Formula & Symmetry & System & Theory & Remark & Result & lab value \\
\hline
ordered WS$_{1.25}$Te$_{0.75}$ & Cm & (100) biaxial strain, ε = -1.2% & PBE+D3(BJ) & - & longest distance from W to its first shell of neighbours 2.727 Å; strain normal to the (100) plane 0.475 % & - \\
YAlO3 & R-3c & +0.5% uniaxial strain along [0001] & GGA-PBE & - & volume 10 Å³/atom & unstrained YAlO3 (P63/mmc): volume 12.34 Å³/atom (diffraction) \\
TaNbCN & P3m1 & - & r2SCAN+rVV10 & - & density of states within about 0.2 eV of the Fermi level 0.564 states/eV per atom & - \\
Cd$_{2}$AsCl & P3m1 & (0001) biaxial strain, ε = +2.4% & GGA-PBE & - & volume 31 Å³/atom & - \\
ordered W$_{0.5}$Mo$_{0.5}$Te$_{2}$ & - & free-standing 2D crystal, strained -0.8% along both in-plane axes & PW91 & - & electron affinity 3.7 eV & - \\
MgZnSSe & R3m & - & PET-MAD-S 1.6 (machine-learned potential) & - & volume 23 Å³/atom & - \\
Ag$_{3}$VO$_{4}$ (silver orthovanadate) & C2/c & - & PBE0 & - & calculated smallest direct gap 3.187 eV & - \\
NbW2Ta & P2/m & -0.8% biaxial strain in the (001) plane & GGA-PBE & doubtful & energy relative to the unstrained cell 2.073 meV/atom & - \\